Simulation summary

At the PBE level, hexagonal Co3Ti3SiGe2 (space group P-62c) shows a formation energy of -0.65 eV/atom. According to PBEsol, Ti2SiGe (space group C2/m) (-3.6% biaxial strain in the (001) plane, other dimensions held) has a mean distance to the nearest neighbour of 2.523 Å, a shortest distance from Si to its first shell of neighbours of 2.513 Å and a longest distance from Si to its first shell of neighbours of 3.023 Å. At the PBE+D3 level, LiAsSe2 (space group Cc) (remark: doubtful: it includes the strain energy of another functional's geometry) shows a formation energy of -0.59 eV/atom. At the HSEsol level, trigonal ScGe2SbSe5 (space group P3m1) shows a calculated band gap of 0.92 eV. According to PBE+D3(BJ), 3R-InSe has a lattice constant a of 4.038 Å, a lattice constant c of 24.92 Å, a density of 5.488 g/cm³, a mean distance to the nearest neighbour of 2.662 Å, a shortest distance from In to its first shell of neighbours of 2.662 Å and a longest distance from In to its first shell of neighbours of 2.793 Å. When it is measured, a = 4, c = 24.946 Å (γ-3R, single crystal) and the density is 5.59 g/cm³ (rhombohedral). According to PBEsol, alpha-WO3 (space group P4/nmm) (ε_biax = -2% in the (001) plane) (remark: doubtful) has a mean electron effective mass of 0.25 m_e. When unstrained WO3 (P21/c) is measured, the electron mass is 0.9 m_e (298 K, approximate value). At the PW91 level, trigonal hafnium molybdenum nitride HfMoN2 (space group P-3m1) (ε_biax = -2% in the (10-10) plane) shows a density of states within about 0.2 eV of the Fermi level of 0.303 states/eV per atom. According to PET-OMAD-S (machine-learned potential), Ta3NbCN3 (space group Cm) (at 6 GPa) has a volume of 12.8 Å³/atom. At the PBE level, wurtzite AlP (at p = 4 GPa) shows a calculated band gap of 1.90 eV. In the lab, AlP (phase not stated) at ambient pressure shows a band gap of 2.45 eV (approximate). According to PBE+D3(BJ), cubic rubidium bromide RbBr (space group Fm-3m) (same cell size and shape as RbCl) has a calculated smallest direct gap of 4.604 eV. As measured, unstrained RbBr (rocksalt, Fm-3m) has a band gap of 7.4 eV. According to PET-MAD-S 1.6 (machine-learned potential), δ-WN (uniaxial strain ε = +1.2% along [1-100]) has a volume of 10.2 Å³/atom. In experiments on unstrained WN (P-6m2), the volume is 10.23 Å³/atom (diffraction). At the PW91 level, a 2D slab of cobalt chloride CoCl2 shows a largest spin moment on one atom of 2.513 μB. At the PBE+D3(BJ) level, monoclinic Zr2Se3Te (space group Cm) (ε_biax = -0.5% in the (100) plane) shows a calculated band gap of 0.00 eV. At the LDA level, orthorhombic Ge4SSe3 (space group Pmc21) (under uniaxial strain of -3% in the [100] direction, other dimensions fixed) shows a hole mass (harmonic mean over directions) of 0.294 m_e. At the PW91 level, zinc-blende GaSb (space group F-43m) (remark: doubtful: it includes the strain energy of another functional's geometry) shows an energy relative to the wurtzite structure of -13.05 meV/atom. At the r2SCAN level, PtAl4 (space group Ccce) shows a density of states within about 0.4 eV of the Fermi level of 0.356 states/eV per atom. According to PBEsol, Pt (space group Fm-3m) has a bulk modulus of 293 GPa. Experimentally, it has a bulk modulus of 282.7 GPa (298 K). At the PET-OMAD-S (machine-learned potential) level, trigonal Cd3SSeTe (space group P3m1) (ε_biax = -3% in the (11-20) plane) shows a volume of 28.0 Å³/atom. At the r2SCAN+rVV10 level, orthorhombic SnTiAs2Se2 (space group Imm2) shows a density of states within about 0.2 eV of the Fermi level of 0.639 states/eV per atom. According to PET-OMat-S (machine-learned potential), η-Zn2Mg (space group P63/mmc) has a formation energy of -0.14 eV/atom. In experiments on it, the formation enthalpy is -32.7 kJ/mol (Zn2Mg type (C14), 298 K). According to rev-vdW-DF2, tetragonal tin cadmium sulfide SnCd3S4 (space group P4/mmm) (remark: doubtful) has a density of states within about 0.2 eV of the Fermi level of 0.118 states/eV per atom. At the PBE level, monoclinic gold copper oxide AuCu7O4 (space group C2/m) (remark: doubtful) shows a lattice constant c of 8.802 Å, a β of the conventional cell of 92.42 ° and a mean distance from the Au site to its 2 nearest neighbours of 2.101 Å. At the PBEsol level, Ba3ZrTi2O9 (space group P4mm) (+3% uniaxial strain along [100]) shows a calculated smallest direct gap of 1.924 eV. At the PBE level, monoclinic HfO2 (space group P21/c) (+5.4% shear, axes [100] and [010]) shows a mean distance to the nearest neighbour of 2.072 Å, a shortest distance from Hf to its first shell of neighbours of 2.008 Å and a longest distance from Hf to its first shell of neighbours of 2.318 Å. At the r2SCAN+rVV10 level, La2PbZrO6 (space group R-3) shows a formation energy of -3.17 eV/atom. At the RPBE level, tetragonal palladium nickel germanide PdNiGe (space group P4/nmm) shows a density of states within about 0.2 eV of the Fermi level of 0.177 states/eV per atom. According to RPBE+D3, PbSnP2 (space group P3m1) (remark: doubtful) has a mean electron effective mass of 0.15 m_e. At the PET-OMAD-S (machine-learned potential) level, tetragonal Ti-Ni-Au-Zn compound TiNi2AuZn2 (space group P4mm) (biaxially strained by -2.4% in the (100) plane, cell otherwise fixed) shows an energy relative to the unstrained cell of 15.25 meV/atom and a mean in-plane stress, positive in tension of -8.215 GPa. According to PBEsol, tetragonal PtOS (space group P4/nmm) (same cell size and shape as ZrOS) has a density of states within about 0.2 eV of the Fermi level of 0.625 states/eV per atom. According to rVV10, AuSb2GaTe5 (space group P-3m1) has a calculated band gap of 0.00 eV. According to PBE0, monoclinic bismuth titanium oxide Bi4Ti3O12 (space group C2/m) (ε_biax = +1.6% in the (001) plane) has a calculated smallest direct gap of 4.556 eV. According to r2SCAN, a sheet of PtS2 has an ionization energy of 6.66 eV.